DFT results

Crystal & Space group & Case & Functional & Result & experiment \\
\hline
UAuSb2 & P4/nmm & - & rVV10 & net magnetic moment μ 0.00 μB/atom & saturation moment per atom = 0.2 μB (1.9 K, spontaneous magnetization) \\
ZrMn2 & Fd-3m & - & WC & near-Fermi-level density of states (DOS, window half-width ≈ 0.2 eV) 1.112 states/eV per atom; near-EF spin polarization 47.49 %; highest spin moment of any atom 0.980 μ_B & - \\
Co2Mo2Si3Ge & P4mm & - & DFT (r2SCAN) & length of lattice vector a 2.909 Å; c 11.80 Å; calculated density 7.760 g/cm3; average distance from each atom to its closest neighbor 2.492 Å & - \\
scandium orthoaluminate & P21/m & - & MACE-MPA-0 (machine-learned potential) & isotropic shear modulus μ (Hill approximation) 72.16 GPa; Young's modulus (Voigt–Reuss–Hill average) 184.9 GPa; Poisson's ratio from the Hill-averaged bulk and shear moduli 0.281; longitudinal wave velocity of the polycrystalline aggregate 8.519 km/s; aggregate shear-wave velocity VS 4.699 km/s; Debye temperature ΘD from the average sound velocity 677.4 K & ScAlO3 (perovskite, Pnma): shear modulus = 140 GPa (isotropic aggregate), longitudinal speed of sound = 10.08 km/s (isotropic aggregate value), transverse speed of sound = 5.72 km/s (isotropic aggregate) \\
CsKS & Pnma & on the lattice of RbKS & SCAN & effective mass of electrons 0.31 m_e & - \\
CuNbO3 & C2/m & +1% uniaxial strain along [001] & PET-MAD-S 1.6 (machine-learned potential) & cell volume per atom 13.7 Å³ per atom & unstrained CuNbO3 (C2/m): volume = 13.54 Å³/atom (diffraction) \\
Sc3CoGa3Ge2 & P-62m & -1.5% uniaxial strain along [1-100] & AM05 & near-Fermi-level density of states (DOS, window half-width ≈ 0.2 eV) 0.316 states/eV per atom & - \\
Rb2K2ZnBi2 & R-3m & - & N12 & effective mass of electrons 0.16 m_e & - \\